compound	symmetry	case	theory	remark	highest phonon wavenumber at q = 0 (without LO–TO splitting) [cm-1]	experiment
B20 RuSi	-	-	GGA-PBEsol	without LO-TO splitting	447	-
marcasite-type RuAs2	-	-2.25% biaxial strain in the (100) plane	GGA-PBEsol	without LO-TO splitting	318	-
ZnIn2	#225	-	r²SCAN	without LO-TO splitting	137	-
zinc-blende ZnSe	#216	-2.4% uniaxial strain along [001]	GGA-PBEsol	without LO-TO splitting	214	unstrained ZnSe (zinc blende, F-43m): highest zone-centre phonon 205 cm⁻¹ (powder, 300 K, Raman scattering)
NaN3	#166	-	DFT-LDA	without LO-TO splitting	2199	-
K2Te	Fm-3m	-	GGA-PBEsol	without LO-TO splitting	111	-
SrI2	Fm-3m	-	GGA-PBEsol	without LO-TO splitting	89	-
ScAg2Al	#225	-	GGA-PBEsol	without LO-TO splitting	239	-